DFT results

1. tetragonal Cs₂VF₄ (0 0 1) surface (space group I4/mmm), thickness t = 21.9 Å: PBEsol (remark: not the ground state; doubtful: the k-mesh, or the interpolation on it, may be too coarse) highest spin moment of any atom 2.333 Bohr magnetons
2. orthorhombic Mg₃La₄ (space group Cmmm), aluminum replacing magnesium, 1-in-12 replacement: LDA D(E) averaged from about 0.4 eV below to about 0.4 eV above EF 1.307 states/eV per atom
3. orthorhombic Zr₂IrPtSi₂ (space group Pmn2₁): SCAN+rVV10 D(E) averaged from about 0.4 eV below to about 0.4 eV above EF 0.449 states/eV per atom
4. YNbO4 (space group I41/amd): PET-MAD-S 1.6 (machine-learned potential) atomic volume 15 Å^3/atom; vs measured: YNbO4 (C2/c): volume 12.36 Å³/atom (diffraction)
5. orthorhombic Sc₄SbTe₃ (space group Cmmm), bismuth replacing antimony, 1-in-4 replacement: MACE-MPA-0 (machine-learned potential) energy of substitution 0.7 eV
6. MgMnZn6 (space group Amm2), (010) surface, 4.1 Å film: PBEsol average nearest-neighbor distance 2.481 angstrom, height difference between the highest and lowest nuclei in the film 3.442 angstrom, shortest interatomic contact 2.360 angstrom
7. hexagonal Y₂CN₂O₂ (space group P6₃/mmc), neutral missing carbon atom, supercell of 42 atoms: RS-DDH calculated ε(lowest unoccupied) − ε(highest occupied) 3.149 eV, total magnetic moment per cell 2 Bohr magnetons, highest spin moment of any atom 0.402 Bohr magnetons
8. tetragonal PtIn₂ (1 0 1) surface (space group I4/mcm), thickness t = 10.6 Å: AM05 (remark: doubtful: it includes the strain energy of another functional's geometry) surface energy γ 1.0 J/m2
9. chalcopyrite CuAlS₂, molybdenum replacing aluminum, 1-in-8 replacement: PBEsol total magnetic moment per cell 1 Bohr magnetons, highest spin moment of any atom 0.592 Bohr magnetons
10. FrNbF6 (space group R-3): PBEsol bulk modulus 6 GPa
11. LaPtGa3 (space group I4mm): MACE-MPA-0 (machine-learned potential) lowest zone-centre optic mode frequency (negative when imaginary) 66.39 cm-1
12. trigonal Ba₂Pt₄InSn (101̄0) surface (space group P3̄m1), thickness t = 4.0 Å: HSE12 D(E) averaged from about 0.2 eV below to about 0.2 eV above EF 0.439 states/eV per atom
13. tetragonal BeCdSe₂ (space group I4̄2d): vdW-DF-cx effective mass of electrons 0.16 mₑ
14. triclinic Pb₃CdSSe₃ (space group P1), silver replacing cadmium, 1-in-4 replacement: PET-OMat-S (machine-learned potential) energy of substitution 1.0 eV
15. orthorhombic Ni₅CuGe₂ (space group Pbam), neutral nickel on the copper site, supercell of 32 atoms: HSE06 D(E) averaged from about 0.4 eV below to about 0.4 eV above EF 0.281 states/eV per atom
16. rhombohedral PtNi₃GeSi₃ (space group R3), aluminum replacing germanium, 1-in-4 replacement: r2SCAN+SOC (remark: doubtful: the average over energy may be far from the value at the Fermi level itself, and can even change the other way) D(E) averaged from about 0.4 eV below to about 0.4 eV above EF 0.346 states/eV per atom